tetragonal V4GaSn (space group P4/mmm) by DFT (PBEsol) → formation energy per atom -0.18 eV/atom
triclinic Au2HPS4 (space group P1), constrained to the Ag2HPS4 lattice by DFT (PBEsol) → average nearest-neighbor distance 1.956 Å, avg. NN distance at the Au site (4 neighbors) 2.641 Å
α-cristobalite germanium(IV) oxide by r²SCAN+rVV10 → formation energy per atom -1.78 eV/atom [expt.: GeO2 (P3121): formation enthalpy = -550 kJ/mol, or -1.9 eV/atom (298 K, thermochemical tables)]
monoclinic Ga3PAsSb (space group Cm) by B3LYP → calculated band gap 1.38 eV
hexagonal CoBi (space group P6_3/mmc) by DFT (PBEsol) → bulk modulus K 124 GPa
trigonal PbGeSi4 (space group P3m1) by DFT (r2SCAN) → average volume per atom 23.4 Å3/atom
tetragonal Au4Ag2ZnCd (space group I4/mmm) by TM → DOS within ~0.4 eV of E_F 0.287 states/eV per atom
tetragonal TiGe3O8 (space group P-4m2) by DFT (PBEsol) → maximum zone-centre phonon frequency ω_max of the modelled cell 1066 cm-1
MgPb2Ge2S5 (space group R3m) by DFT (r2SCAN) → formation energy per atom -0.62 eV/atom
B19 WIr by vdW-DF2 → lowest zone-centre optic mode frequency (negative when imaginary) 79.19 cm-1
rhombohedral HfTeHBr (space group R3m) by MACE-MPA-0+D3(BJ) (machine-learned potential) → lowest zone-centre optic mode frequency (negative when imaginary) 104.9 cm-1
L12 PdCu3 (space group Pm-3m), external pressure of 4.5 GPa by rSCAN → average volume per atom 12.1 Å3/atom [expt.: PdCu3 (Pm-3m) at ambient pressure: volume = 12.56 Å³/atom (diffraction)]
Ba2AuAs (space group Fm-3m), on the lattice of Ba2AuSb by PBEsol+D3(BJ) → lowest zone-centre optic mode frequency (negative when imaginary) 51.70 cm-1
triclinic CuAuCdGeS3Te (space group P1), external pressure of 4 GPa by hybrid DFT (HSE06) → length of lattice vector a 5.713 Å, unit-cell edge length c 6.678 Å, ρ 6.356 g cm⁻³, average nearest-neighbor distance 2.329 Å, shortest center-to-vertex distance in the Cu coordination polyhedron 2.265 Å, distance from Cu to its farthest first-shell neighbor 2.579 Å
Ra2ZnWO6 (space group Fm-3m) by hybrid DFT (HSE06) → stiffness matrix element C44 90.46 GPa, Poisson's ratio (Voigt–Reuss–Hill average) 0.339, polycrystalline longitudinal elastic wave velocity v_l 4.538 km s⁻¹, transverse sound velocity v_t of the polycrystalline aggregate 2.239 km s⁻¹, θ_D from the mean sound velocity 310.8 K
orthorhombic PbGe (space group Pmma), constrained to the SnGe lattice by TM → DOS within ~0.2 eV of E_F 0.213 states/eV per atom, mean carrier speed at the Fermi energy 5.050 10⁵ m/s
monoclinic Ti3Zn6Si2Ge (space group C2/m) by DFT (PBEsol) → formation energy per atom -0.36 eV/atom
rhombohedral Ge4SSe3 (space group R-3m) by DFT (r2SCAN) (remark: without LO-TO splitting) → highest-frequency Γ mode without LO–TO splitting 226 cm-1
monoclinic SrYScTe4 (space group P2/m), +2.4% biaxial strain parallel to (001), zero out-of-plane strain by hybrid DFT (HSE06) → calculated band gap 1.42 eV
VZn3 (space group Pm-3m) by PBEsol+SOC → DOS within ~0.2 eV of E_F 0.487 states/eV per atom
Ge3Bi2S6 (space group R3m) by DFT (r2SCAN) → DOS within ~0.4 eV of E_F 0.173 states/eV per atom
tetragonal Rh2CdIn (space group P4/mmm) by AM05 → DOS within ~0.2 eV of E_F 0.361 states/eV per atom, mean carrier speed at the Fermi energy 5.567 10⁵ m/s
triclinic MgCdZnSe3 (space group P1) by MACE-MPA-0 (machine-learned potential) → bulk modulus K 46 GPa
tetragonal MgAg2SnTe4 (space group I-42m) by DFT (r2SCAN) → length of lattice vector a 6.431 Å, unit-cell edge length c 13.02 Å, ρ 5.359 g cm⁻³, average nearest-neighbor distance 2.789 Å